{"formula": "Mg2In3", "sg": "R-3m, No. 166", "case": "-3% (11-20) biaxial strain", "xc": "r2SCAN", "cell volume per atom [Å³ per atom]": 23.3}
{"formula": "AgCuHgGeSe4", "sg": "Ama2, No. 40", "case": "-2.4% uniaxial deformation along [100]", "xc": "r2SCAN", "lattice parameter a [Å]": 8.437, "lattice parameter b [Å]": 8.263, "lattice constant c [Å]": 11.52, "theoretical density [g/cm³]": 6.290, "average nearest-neighbor distance [Å]": 2.441, "d_min(Hg–first shell) [Å]": 2.567}
{"formula": "ZrCoSi", "sg": "Pnma, No. 62", "case": "(100) biaxial strain, ε∥ = +3%, ε⊥ = 0", "xc": "HSE06", "calculated band-gap energy [eV]": 0.00}
{"formula": "Ir5Pt3", "sg": "I-4m2", "xc": "MACE-MPA-0 (machine-learned potential)", "compression modulus [GPa]": 348}
{"formula": "Pb2SiO4", "sg": "Pnma, No. 62", "case": "at 2.5 gigapascals", "xc": "SevenNet-0 (machine-learned potential)", "cell volume per atom [Å³ per atom]": 15.2, "measured": "Pb2SiO4 (C2) at ambient pressure: volume 16.01 Å³/atom (diffraction)"}
{"formula": "K2MnI6", "sg": "Fm-3m, No. 225", "xc": "PBEsol+SOC", "largest local spin magnetic moment μ_spin [Bohr magnetons]": 3.359, "maximum absolute m_orb over all atomic sites [Bohr magnetons]": 0.095}
{"formula": "MgNbVO6", "sg": "Cm, No. 8", "xc": "AM05", "remark": "doubtful: it includes the strain energy of another functional's geometry", "formation energy per atom [eV/atom]": -2.51}
{"formula": "CrCo4Ga3", "sg": "P4/mmm", "case": "at 16 GPa", "xc": "r2SCAN", "cell volume per atom [Å³ per atom]": 10.8}
{"formula": "CTe2", "sg": "Cmce", "xc": "rVV10", "cell volume per atom [Å³ per atom]": 32.9}
{"formula": "LiBSe2", "sg": "I-42d", "case": "-1.5% uniaxial strain along [001]", "xc": "DD-r2SCANH", "calculated direct band gap [eV]": 3.231, "median photon energy of the optical transitions [eV]": 7.324}
{"formula": "Ru2CoPt4Cu", "sg": "P4/mmm, No. 123", "case": "-1% (001) biaxial strain", "xc": "rVV10", "E_strain [meV/atom]": 2.820, "average in-plane stress (tensile positive) [GPa]": -3.269}
{"formula": "HgGeTeO6", "sg": "P312, No. 149", "xc": "r2SCAN-L", "formation energy per atom [eV/atom]": -1.14}
{"formula": "LiBa2CuSb2", "sg": "P-6m2, No. 187", "xc": "N12", "formation energy per atom [eV/atom]": -0.67}
{"formula": "Ni4Ru5Cu", "sg": "P4/mmm, No. 123", "xc": "HSE06", "average DOS within approximately ±0.2 eV of the Fermi level [states/eV per atom]": 0.725}
{"formula": "PtPdSi2", "sg": "P4/mmm", "xc": "HSE06", "remark": "doubtful: it includes the strain energy of another functional's geometry", "formation energy per atom [eV/atom]": -0.32}
{"formula": "TiPdGe", "sg": "Pnma", "xc": "r2SCAN", "lattice parameter a [Å]": 6.401, "lattice parameter b [Å]": 3.846, "lattice constant c [Å]": 7.555, "theoretical density [g/cm³]": 8.105, "average nearest-neighbor distance [Å]": 2.524, "d_min(Ge–first shell) [Å]": 2.458, "measured": "a = 6.371, b = 3.857, c = 7.537 Å (X-ray diffraction, on the paper's own axes)"}
{"formula": "Cd5SSeTe3", "sg": "R3m", "case": "+1.5% biaxial strain in the (0001) plane", "xc": "HSE06", "cell volume per atom [Å³ per atom]": 32.5}
{"formula": "AlGaNAs", "sg": "Pmm2, No. 25", "case": "Pmm2 ordering, 22% unlike pairs", "xc": "PET-OMAD-S (machine-learned potential)", "configurational energy relative to the ordered Pmm2 structure containing 44% unlike pairs [meV/atom]": 1.885}
{"formula": "ZrTiMn2Co2", "sg": "Pc", "xc": "LDA", "remark": "doubtful: it includes the strain energy of another functional's geometry", "formation energy per atom [eV/atom]": -0.33}
{"formula": "TiNi4Al5", "sg": "P4/mmm, No. 123", "case": "-1% (001) biaxial strain", "xc": "r2SCAN", "spectral reflectance at 589 nm [%]": 51.72, "n at 589 nm": 2.404, "extinction coefficient at 589 nm": 2.886, "n at 193 nm": 1.757, "extinction coefficient at 193 nm": 2.309}
{"formula": "InMgTiCl6", "sg": "P312", "xc": "SevenNet-l3i5 (machine-learned potential)", "elastic stiffness coefficient c44 [GPa]": 6.57, "Poisson's ratio νH in the Hill approximation": 0.305, "longitudinal wave velocity of the polycrystalline aggregate [km/s]": 3.211, "vt (polycrystal) [km/s]": 1.700, "Debye temperature (elastic) [K]": 186.3}
{"formula": "COTe", "sg": "R3m, No. 160", "case": "at 2 gigapascals", "xc": "HSE06+D3", "change in cell volume [%]": -21.73}
{"formula": "C42F28", "sg": "P-1, No. 2", "xc": "SevenNet-0+D3(BJ) (machine-learned potential)", "remark": "doubtful: it relaxed to a cell whose proportions differ from the given one's by over 8%", "cell volume per atom [Å³ per atom]": 12.3}
{"formula": "Bi2Te3", "sg": "Fmm2", "xc": "PET-OMAD-S (machine-learned potential)", "remark": "doubtful: it includes the strain energy of another functional's geometry", "formation energy per atom [eV/atom]": -0.20, "measured": "Bi2Te3 (hexagonal, R-3m): formation enthalpy -78.7 kJ/mol (298 K)"}